Q: What does r2SCAN meta-GGA give for AgBiO₂ (R3̄m)?
A: The electron effective mass is 0.45 m_e.

Q: What does r2SCAN meta-GGA give for NaNbO₂S (P4/mmm)?
A: The electron effective mass is 0.29 m_e.

Q: What does GGA-PBE give for wurtzite AlAs (P6₃mc) (in the unit cell of GaAs)?
A: The calculated smallest direct gap is 1.629 eV.
Experimentally, unstrained AlAs (F-43m) has a smallest direct gap of 3.02 eV (at room temperature).

Task: estimate the GGA-PBEsol result for Cd3S2Se (P3m1) (at 3 GPa).
Answer: lattice constant a 4.114 Å, lattice constant c 10.09 Å, density 5.390 g/cm³, mean distance to the nearest neighbour 2.502 Å and mean distance from the Cd site to its 4 nearest neighbours 2.522 Å